| Formula | Space group | System | observed | Method | Remark | Highest-frequency Γ mode without LO–TO splitting [cm^-1] |
|---|---|---|---|---|---|---|
| Ga-I | - | +2% uniaxial strain along [010] | unstrained Ga (Cmce): highest zone-centre phonon 246 cm⁻¹ (Raman scattering) | PET-OMat-S (machine-learned potential) | without LO-TO splitting | 219 |
| Zn2WGeO6 | R3 | - | - | SevenNet-l3i5 (machine-learned potential) | without LO-TO splitting | 817 |
| K2ZnO2 | Immm | - | - | MACE-MPA-0 (machine-learned potential) | without LO-TO splitting | 460 |
| Cd3Zn3STe5 | P3m1 | - | - | Stillinger-Weber (force field) | without LO-TO splitting | 344 |